First-principles data

crystal & symmetry & system & lab value & theory & remark & result \\
\hline
Fe2Co2Al & R-3m & - & - & r2SCAN & - & lowest zone-center optical phonon frequency (negative if imaginary) 214.1 cm⁻¹ \\
trigonal N3TaTi2 & P31m & - & - & PET-OMAD-S (machine-learned potential) & without LO-TO splitting & ω_max(Γ) 589 cm⁻¹ \\
rhombohedral Sn3Te4 & R-3m & - & - & LDA & - & lowest zone-center optical phonon frequency (negative if imaginary) 29.81 cm⁻¹ \\
SmIr2Sn2 & I4/mmm & - & - & LDA+U & - & density of states within about 0.2 eV of the Fermi energy 0.408 states/eV per atom; spin polarization ratio near the Fermi energy 14.83 %; max. atomic spin moment m_s 5.725 Bohr magnetons \\
tetragonal FGaO4W & P4/nmm & - & - & PET-OMat-S (machine-learned potential) & - & shear modulus (VRH average) 42.71 GPa; Hill Young's modulus E_H 108.3 GPa; elastic tensor component C11 200.6 GPa; elastic tensor component C12 75.92 GPa; elastic tensor component C13 55.56 GPa; elastic tensor component C33 63.26 GPa \\
β-germanium nitride & - & (10-10) plane strained biaxially by -3%, remaining dimensions unchanged & unstrained Ge3N4 (Fd-3m): refractive index 2.4 (Brillouin scattering combined with laser ultrasonics) & r2SCAN & - & lowest zone-center optical phonon frequency (negative if imaginary) 107.8 cm⁻¹; ⟨ε_∞⟩ 4.587; static refractive index n(0) averaged over directions 2.142 \\
orthorhombic Ra3SrTe4 & Cmmm & - & - & PET-MAD-S 1.6 (machine-learned potential) & - & mean atomic volume 45 A^3/atom \\
NiAs-type magnesium selenide & P63/mmc & +2% isotropic strain within the (0001) plane & - & r2SCAN & - & mean atomic volume 21 A^3/atom \\
orthorhombic aluminum niobate & P21212 & - & - & DD-r2SCANH & - & theoretical electronic band gap 4.4 eV \\
cubic Pt4Sb4ScY3 & P-43m & - & - & LDA & - & mean atomic volume 22 A^3/atom \\
monoclinic P4Sr & P21/c & - & - & PET-MAD-S 1.6 (machine-learned potential) & without LO-TO splitting & ω_max(Γ) 474 cm⁻¹ \\
Ca3Se2Te & P-3m1 & at 2 GPa & - & HSE06 & - & theoretical electronic band gap 2.2 eV \\